| crystal | space group | expt. | functional | mean atomic volume [Å^3/atom] |
|---|---|---|---|---|
| Co3Pd7 | C2/m | - | r²SCAN | 14.1 |
| FeNbSe₃ | P2₁/m | - | r²SCAN+rVV10 | 22.0 |
| SrNiSn₃ | I4mm | volume = 24.44 Å³/atom (diffraction) | GGA-PBEsol | 24.0 |
| layered perovskite K₂SrTa₂O₇ | - | volume = 14.42 Å³/atom (diffraction) | r²SCAN+rVV10 | 14.2 |
| Bi₃InSn₂Se₈ | C2/m | - | r²SCAN+rVV10 | 28.3 |
| LaMoO₃ | Pnma | - | r²SCAN | 13.2 |
| Sc5Ge4 | Pnma | - | r²SCAN | 19.8 |
| Ni₂SnP | Pnma | - | r²SCAN | 14.5 |
| Ca₂Ge₃O₈ | C2/m | - | r²SCAN | 11.7 |
| V₂GaN MAX phase | - | - | r²SCAN+rVV10 | 11.5 |
| Al₂MoO₆ | P4₂/mnm | - | r²SCAN+U | 9.6 |
| NiCu₃ | Pm3̄m | - | r²SCAN | 11.1 |